{"compound": "Ba2Ag3Ga", "space_group": "Pmm2", "method": "r2SCAN meta-GGA", "remark": "without LO-TO splitting", "highest optical phonon frequency at Γ [cm^-1]": 157}
{"compound": "TiAu2Zn", "space_group": "P4/mmm", "system": "on the lattice of ScAu2Zn", "method": "HISS", "theoretical energy gap [eV]": 0.0}
{"compound": "Ga3LaSc2", "space_group": "#123", "system": "+0.8% (001) biaxial strain", "method": "PET-OMAD-S (machine-learned potential)", "average volume per atom [A^3/atom]": 20}
{"compound": "CdHg4Se3Te2", "space_group": "#44", "system": "-0.8% (001) biaxial strain", "method": "Stillinger-Weber (force field)", "lowest q = 0 optical phonon frequency ν_opt (minus sign if imaginary) [cm^-1]": 33.70}
{"compound": "BaBiCaGe", "space_group": "#47", "method": "DFT (PBEsol)", "formation enthalpy [eV atom⁻¹]": -0.6}
{"compound": "LiRb2Sb", "space_group": "#216", "method": "HSE06 hybrid DFT", "theoretical smallest direct gap [eV]": 1.462}
{"compound": "zincblende AsGa", "space_group": "#216", "system": "+2.4% [111] uniaxial strain", "method": "r2SCAN meta-GGA", "remark": "without LO-TO splitting", "highest optical phonon frequency at Γ [cm^-1]": 263, "experimental value": "unstrained AsGa (F-43m): highest zone-centre phonon 267.5 cm⁻¹ (zone-centre TO phonon)"}
{"compound": "Cd3S4Sb2Te2", "space_group": "#166", "system": "with the lattice vectors of Ca3Sb2S4Te2", "method": "r2SCAN meta-GGA", "theoretical smallest direct gap [eV]": 1.221}
{"compound": "ordered In0.2Ga0.8Sb", "space_group": "#44", "method": "PET-OMAD-S (machine-learned potential)", "average volume per atom [A^3/atom]": 30}
{"compound": "GaMgSe2Te2Tl", "space_group": "#5", "system": "[001], [010] shear strain component = +1.5%", "method": "r2SCAN meta-GGA", "lowest q = 0 optical phonon frequency ν_opt (minus sign if imaginary) [cm^-1]": 50.66}
{"compound": "Ca2F6Zn", "space_group": "#164", "method": "HSE06 hybrid DFT", "theoretical energy gap [eV]": 7.6}
{"compound": "MoPdZr4", "space_group": "#123", "method": "HSE06 hybrid DFT", "theoretical energy gap [eV]": 0.0}
{"compound": "Cu2SnTe3", "space_group": "#44", "system": "+1.6% biaxial strain in (001), no Poisson relaxation", "method": "PBEsol+D3", "D(E) averaged from about 0.2 eV below to about 0.2 eV above E_F [states/eV per atom]": 0.159}
{"compound": "NNi3Sn", "space_group": "#221", "system": "-1.5% (111) biaxial strain", "method": "r2SCAN meta-GGA", "cell length a [Å]": 3.859, "mass density [g/cm³]": 8.931, "average nearest-neighbor distance [Å]": 2.082, "minimum distance from N to its nearest neighbors [Å]": 1.930, "d_max from N to its first coordination shell [Å]": 1.930, "(111) out-of-plane strain [%]": 2.316}
{"compound": "Cu3Sc2Ti", "space_group": "#65", "method": "DFT (PBEsol)", "average volume per atom [A^3/atom]": 16}
{"compound": "InY2Zn", "space_group": "#123", "method": "vdW-DF-cx", "formation enthalpy [eV atom⁻¹]": -0.5}
{"compound": "Ni5PtSn2", "space_group": "#139", "method": "DFT (PBEsol)", "bulk modulus B [GPa]": 197}
{"compound": "AsB2P", "space_group": "#115", "system": "+1.5% (100) biaxial strain", "method": "optB86b-vdW", "average volume per atom [A^3/atom]": 13}
{"compound": "AuCa2Cu", "space_group": "#225", "method": "vdW-DF-cx", "bulk modulus B [GPa]": 57}
{"compound": "RhTaZr2", "space_group": "#123", "method": "WC", "D(E) averaged from about 0.2 eV below to about 0.2 eV above E_F [states/eV per atom]": 0.887, "average Fermi velocity [10⁵ m/s]": 3.777}
{"compound": "stannite CdCu2S4Sn", "method": "HSE06 hybrid DFT", "theoretical energy gap [eV]": 1.2, "experimental value": "band gap 1.29 eV (stannite, direct)"}
{"compound": "CN2NbTa2", "space_group": "#6", "method": "HSE06 hybrid DFT", "D(E) averaged from about 0.2 eV below to about 0.2 eV above E_F [states/eV per atom]": 0.166, "polycrystalline shear modulus in the Voigt-Reuss-Hill approximation [GPa]": 186.3, "modulus of elasticity (Hill average) [GPa]": 465.7, "Poisson's ratio (Voigt–Reuss–Hill average)": 0.250, "aggregate compressional wave velocity V_P [km s⁻¹]": 6.861, "shear sound speed (polycrystalline) [km s⁻¹]": 3.960}
{"compound": "As2PSc6Se3", "space_group": "#12", "method": "PET-MAD-S 1.6 (machine-learned potential)", "shear sound speed (polycrystalline) [km s⁻¹]": 3.374, "θ_D^el [K]": 409.5}
{"compound": "MoZr3", "space_group": "#71", "method": "DFT (PBEsol)", "D(E) averaged from about 0.2 eV below to about 0.2 eV above E_F [states/eV per atom]": 1.142, "average Fermi velocity [10⁵ m/s]": 3.669}